{"compound": "β-arsenic telluride", "system": "(0001) biaxial strain, ε = -0.8%", "method": "BEEF-vdW", "cell volume per atom [Å³ per atom]": 29.8, "expt.": "unstrained As2Te3 (C2/m): volume 28.47 Å³/atom (diffraction)"}
{"compound": "CaCu2O4", "space_group": "Pmna", "method": "PET-OMAD-S (machine-learned potential)", "cell volume per atom [Å³ per atom]": 12.1}
{"compound": "SrPtGe₃ (strontium platinum germanide)", "space_group": "Fmm2, no. 42", "method": "SevenNet-l3i5 (machine-learned potential)", "cell volume per atom [Å³ per atom]": 21.3}
{"compound": "intermetallic TaCu₂In", "space_group": "Fm-3m, no. 225", "method": "HSE06 hybrid DFT", "cell volume per atom [Å³ per atom]": 15.4}
{"compound": "NaLuO₂ (sodium lutetium oxide)", "space_group": "P6₃/mmc, no. 194", "method": "r2SCAN meta-GGA", "cell volume per atom [Å³ per atom]": 13.2}
{"compound": "B₂AsP", "space_group": "P-4m2, no. 115", "system": "3/3 SL", "method": "DFT (PBEsol)", "cell volume per atom [Å³ per atom]": 12.6}
{"compound": "Rb₂AuCl (rubidium gold chloride)", "space_group": "Cmcm, no. 63", "method": "WC", "cell volume per atom [Å³ per atom]": 35.3}
{"compound": "intermetallic WPt₅", "space_group": "P-62m, no. 189", "system": "uniaxial [1-100] strain of +2%", "method": "optB88-vdW", "cell volume per atom [Å³ per atom]": 15.8}
{"compound": "Ag₂ZnPbTe₄ (silver zinc lead telluride)", "space_group": "I-42m, no. 121", "system": "under 1 GPa", "method": "r2SCAN+SOC", "cell volume per atom [Å³ per atom]": 32.3}
{"compound": "intermetallic W₅Mo₄", "space_group": "I4/mmm, no. 139", "system": "under 10 GPa", "method": "optPBE-vdW", "cell volume per atom [Å³ per atom]": 15.6}
{"compound": "In₇NP₃As₃", "space_group": "R3m, no. 160", "method": "DFT (PBEsol)", "cell volume per atom [Å³ per atom]": 25.1}
{"compound": "SnZn₂SiSbP₃", "space_group": "P1, no. 1", "method": "PET-MAD-S 1.6 (machine-learned potential)", "cell volume per atom [Å³ per atom]": 22.6}
{"compound": "intermetallic Hf₂ZnIn", "space_group": "P4/mmm, no. 123", "method": "PET-OMAD-S (machine-learned potential)", "cell volume per atom [Å³ per atom]": 19.1}
{"compound": "SnSiGe₂S₄Se₄", "space_group": "C2/m, no. 12", "method": "rVV10", "cell volume per atom [Å³ per atom]": 22.6}
{"compound": "β-gallium nitride", "system": "(110) biaxial strain, ε = -1%", "method": "r2SCAN meta-GGA", "cell volume per atom [Å³ per atom]": 11.3, "expt.": "unstrained GaN (P63mc): volume 11.52 Å³/atom (diffraction)"}
{"compound": "Mg₃Hg₃Zn₂O₈ (magnesium mercury zinc oxide)", "space_group": "P4mm, no. 99", "method": "r2SCAN meta-GGA", "cell volume per atom [Å³ per atom]": 11.7}